Simulation summary

When the indium antimonide InSb (+1% uniaxial strain along [111]) is calculated with r²SCAN+rVV10, the volume is 35.0 Å³ per atom. In experiments on unstrained InSb (F-43m), the volume is 34.12 Å³/atom (diffraction).
When the tin lead germanide SnPbGe2 [Pmn2_1, orthorhombic] (-2% biaxial strain in the (001) plane) is calculated with GGA-PBEsol, the volume is 29.6 Å³ per atom.